1. cubic AlCuPdIr (space group F-43m, cubic), -1% uniaxial strain along [110]: GAM atomic volume 13.8 A^3/atom
2. Mo2Cr3Fe (space group R-3m), at 8 GPa: MS-B86bl atomic volume 12.2 A^3/atom
3. monoclinic Zn3Hg3Se4Te2 (space group Cm, monoclinic): PET-OMat-S+D3(BJ) (machine-learned potential) atomic volume 27.8 A^3/atom
4. orthorhombic ordered AgTe0.5S0.5 (space group Cmc21, orthorhombic): PBEsol atomic volume 23.6 A^3/atom
5. orthorhombic PtRb2Te2 (space group Immm, orthorhombic): r2SCAN atomic volume 35.4 A^3/atom
6. monoclinic CaO2 (space group C2/c, monoclinic): BLYP+D3(BJ) atomic volume 12.9 A^3/atom
7. Mg2HgZnTe2S2 (space group Fmm2): PBEsol atomic volume 26.9 A^3/atom
8. tetragonal CdAgNaSiO4 (space group I-4, tetragonal): SevenNet-l3i5 (machine-learned potential) atomic volume 14.4 A^3/atom
9. trigonal Hg2Mg2Se3Te (space group P3m1, trigonal), +1% biaxial strain in the (0001) plane: LDA atomic volume 29.0 A^3/atom
10. orthorhombic SnPbO3 (space group Cmcm, orthorhombic): HISS atomic volume 13.9 A^3/atom; vs expt.: SnPbO3 (Fd-3m): volume = 15.39 Å³/atom (diffraction)
11. tetragonal In6Ir (space group P4/mmm, tetragonal): PBEsol atomic volume 23.6 A^3/atom
12. tetragonal K2TeBr6 (space group I4/m, tetragonal): PET-OMat-S (machine-learned potential) atomic volume 36.9 A^3/atom; vs expt.: K2TeBr6 (Fm-3m): volume = 34.47 Å³/atom (diffraction)
13. rhombohedral ordered Sn0.2Ge0.1Si0.7 (space group R3m, rhombohedral): PBEsol atomic volume 22.9 A^3/atom
14. trigonal SnMgSe2 (space group P3m1, trigonal): r2SCAN atomic volume 28.1 A^3/atom
15. rhombohedral Al2GaB2Sb5 (space group R3m, rhombohedral): r2SCAN atomic volume 24.7 A^3/atom
16. Mg3CdTeS3 (space group R3m): r2SCAN atomic volume 25.7 A^3/atom
17. La3SnN (space group Imm2): MACE-MPA-0 (machine-learned potential) atomic volume 28.4 A^3/atom
18. tetragonal Mg3BN3 (space group P4/mmm, tetragonal), -1.6% biaxial strain in the (001) plane: optB88-vdW atomic volume 10.7 A^3/atom; vs expt.: unstrained Mg3BN3 (P63/mmc): volume = 12.46 Å³/atom (diffraction)
19. orthorhombic Al4Ga3InLa2 (space group Amm2, orthorhombic): HSE06 atomic volume 21.4 A^3/atom
20. orthorhombic Y2OS2 (space group Ibam, orthorhombic): SevenNet-0 (machine-learned potential) atomic volume 19.8 A^3/atom; vs expt.: Y2OS2 (P21/c): volume = 19.20 Å³/atom (293 K, diffraction)
21. rhombohedral Cd7S2Se3Te2 (space group R3m, rhombohedral): Stillinger-Weber (force field) atomic volume 28.5 A^3/atom
22. orthorhombic Hg2CdTe3 (space group Cmc21, orthorhombic): SevenNet-l3i5 (machine-learned potential) atomic volume 36.9 A^3/atom
23. CsKIn2O2 (space group Cm): LDA atomic volume 24.0 A^3/atom
24. tetragonal Ag2CdSc (space group P4mm, tetragonal): vdW-DF2 atomic volume 21.7 A^3/atom